Task: estimate the vdW-DF2 result for a (0001) slab of Fe3Ni2 (space group R-3m, No. 166) (slab thickness = 8.1 Å).
Answer: net spin moment 1.94 μB/atom

Task: estimate the r2SCAN+rVV10 result for NiFe (space group P-6m2, No. 187).
Answer: net spin moment 1.70 μB/atom
In the lab, Fe0.5Ni0.5 (alloy, Fm-3m) shows a saturation moment per atom of 1.69 μB (experimental value quoted from Swartzendruber et al.).

Q: What does LDA give for a (100) slab of FeCoNi (space group I4mm, No. 107) (slab thickness = 3.7 Å)?
A: The net spin moment is 1.77 μB/atom.

Q: What does LDA give for TiVSe2Te2 (space group Pm, No. 6)?
A: The net spin moment is 0.15 μB/atom.

Task: estimate the LDA result for an ultrathin sheet of NiPS3 (space group C2/m, No. 12) (2-layer slab) (remark: not the ground state).
Answer: net spin moment 0.00 μB/atom

Q: What does PBE give for a (110) slab of L10 NiPt (space group P4/mmm, No. 123) (slab thickness = 3.8 Å)?
A: The net spin moment is 0.65 μB/atom.

Task: estimate the PBE result for ordered Ta1.5Nb0.5CrN3 (space group P3, No. 143).
Answer: net spin moment 0.20 μB/atom

Q: What does LDA give for CoNiIn2 (space group P4/mmm, No. 123)?
A: The net spin moment is 0.10 μB/atom.

Task: estimate the r2SCAN result for the (111) surface of L12 Ni3Fe (space group Pm-3m) (8.1 Å film).
Answer: net spin moment 1.30 μB/atom

Q: What does PBEsol give for a (110) slab of Fe2CoNi (space group Pmmm, No. 47) (slab thickness = 8.1 Å)?
A: The net spin moment is 1.88 μB/atom.

Task: estimate the PBE result for an ultrathin sheet of MnP2GeSe6 (space group C2, No. 5) (1L).
Answer: net spin moment 0.50 μB/atom

Q: What does PBE give for a (001) slab of MnFe2 (space group Fmmm, No. 69) (slab thickness = 12.1 Å)?
A: The net spin moment is 1.78 μB/atom.

Task: estimate the PBE result for MnCuInAl (space group P4mm, No. 99).
Answer: net spin moment 0.65 μB/atom

Q: What does PBE give for the (110) surface of PdPt2Ni (space group Pmmm) (8.9 Å film)?
A: The net spin moment is 0.40 μB/atom.

Task: estimate the LDA result for a sheet of Hf2V2S3Se5.
Answer: net spin moment 0.10 μB/atom

Q: What does LDA give for the (111) surface of L12 PtNi3 (space group Pm-3m) (10.6 Å film)?
A: The net spin moment is 0.58 μB/atom.

Task: estimate the PBE result for the (100) surface of PdNi (space group C2/m) (17.4 Å film).
Answer: net spin moment 0.56 μB/atom

Q: What does PBEsol give for MnNiAlSi (space group F-43m)?
A: The net spin moment is 0.06 μB/atom.

Task: estimate the PBEsol result for CaCu5-type LaNi5.
Answer: net spin moment 0.21 μB/atom

Task: estimate the PBE result for a slab cut parallel to the (110) plane of CoTi (approximately 8 Å thick).
Answer: net spin moment 0.11 μB/atom

Q: What does PBE give for the (0001) surface of Fe2O3 (space group R-3c) (4.4 Å film) (remark: doubtful)?
A: The net spin moment is 0.22 μB/atom.

Task: estimate the HSE06 result for HfTaTiRuO8 (space group P-1, No. 2).
Answer: net spin moment 0.08 μB/atom

Q: What does LDA give for an ultrathin sheet of TiFeI6 (space group R3, No. 146) (2-layer slab) (remark: doubtful)?
A: The net spin moment is 0.50 μB/atom.

Q: What does PBEsol give for a (100) slab of NiCu (space group C2/m, No. 12) (slab thickness = 8.1 Å)?
A: The net spin moment is 0.15 μB/atom.